{"formula": "epsilon-niobium nitride", "sg": "P63/mmc", "xc": "r²SCAN", "volume [Å³ per atom]": 10.8, "experiment": "NbN (Fm-3m): volume = 10.57 Å³/atom (diffraction)"}
{"formula": "Co1 Cr3", "sg": "Pm-3n", "case": "+1.6% strain along the [001] axis, no transverse cell relaxation", "xc": "LDA", "remark": "doubtful", "magnetocrystalline anisotropy (positive for an easy axis) [meV/atom]": -0.003, "magnetocrystalline anisotropy per volume (positive for an easy axis) [MJ/m³]": -0.048, "orbital moment of the most magnetic element [μB]": 0.022, "energy relative to the unstrained cell [meV/atom]": 4.285, "uniaxial stress, positive in tension [GPa]": 8.058}
{"formula": "Co7 Ir2 Ru3", "sg": "P3m1", "xc": "PET-OMat-S (machine-learned potential)", "elastic constant C44 [GPa]": 100.0, "Poisson's ratio (Hill average)": 0.263, "longitudinal speed of sound in a polycrystal [km/s]": 5.480, "transverse speed of sound in a polycrystal [km/s]": 3.110, "elastic Debye temperature [K]": 444.8}
{"formula": "SrMg4O5", "sg": "C2/m", "xc": "MACE-MPA-0 (machine-learned potential)", "shear modulus (Hill average) [GPa]": 66.83, "Young's modulus (Hill average) [GPa]": 159.7, "Poisson's ratio (Hill average)": 0.195, "longitudinal speed of sound in a polycrystal [km/s]": 6.812, "transverse speed of sound in a polycrystal [km/s]": 4.196, "elastic Debye temperature [K]": 609.1}
{"formula": "bismuth", "sg": "Pnma", "case": "P21/m starting geometry", "xc": "PET-OMAD-S (machine-learned potential)", "energy relative to the Pnma structure [meV/atom]": 0.00}
{"formula": "C3 Ge2 Sn3", "sg": "Pm", "case": "+1.5% uniaxial strain parallel to [100]", "xc": "rVV10", "density of states within about 0.2 eV of the Fermi level [states/eV per atom]": 0.069}
{"formula": "ordered TiSnS2.5Se1.5", "sg": "P3m1", "case": "in the Hf2Sn2S5Se3 lattice", "xc": "HSE06+D3", "calculated smallest direct gap [eV]": 1.087}
{"formula": "Hf2 N1 Ti2", "sg": "Cmmm", "xc": "SG4", "bulk modulus [GPa]": 151}
{"formula": "InAl4P4Sb", "sg": "R3m", "case": "+1% biaxial strain in the (0001) plane", "xc": "HSE06", "calculated smallest direct gap [eV]": 1.399, "hole mass (harmonic mean over directions) [m_e]": 0.285, "energy relative to the unstrained cell [meV/atom]": 2.360, "mean in-plane stress, positive in tension [GPa]": 1.616}
{"formula": "Ir7 Sn1", "sg": "Fm-3m", "xc": "HSE06", "volume [Å³ per atom]": 14.6}
{"formula": "As4 Se5", "sg": "P21/m", "xc": "HSE06+D3", "mean distance from the Se site to its 2 nearest neighbours [Å]": 2.385}
{"formula": "Ni2 Pd1 Ta1", "sg": "P4/mmm", "case": "in the TaFeNi2 lattice", "xc": "r²SCAN", "magnetic moment [μB per atom]": 0.17}
{"formula": "PbFCl-type gadolinium oxychloride", "xc": "GAM", "formation energy [eV per atom]": -2.76, "experiment": "formation enthalpy = -980.7 kJ/mol, or -3.388 eV/atom (powder, average of published experimental values)"}
{"formula": "Nb2 Si6 Ta1", "sg": "I212121", "case": "I212121 ordering, 67% unlike pairs", "xc": "HSE06", "remark": "doubtful: it includes the strain energy of another functional's geometry", "energy relative to the C222 order [meV/atom]": 0.075}
{"formula": "Ag2InSbSe4", "sg": "Cmme", "xc": "GGA-PBEsol", "density of states within about 0.4 eV of the Fermi level [states/eV per atom]": 0.276, "energy relative to the I-4m2 order [meV/atom]": 1.838}
{"formula": "C7H5IO2", "sg": "P21", "case": "at 4.5 GPa", "xc": "rVV10", "hole mass (harmonic mean over directions) [m_e]": 1.167}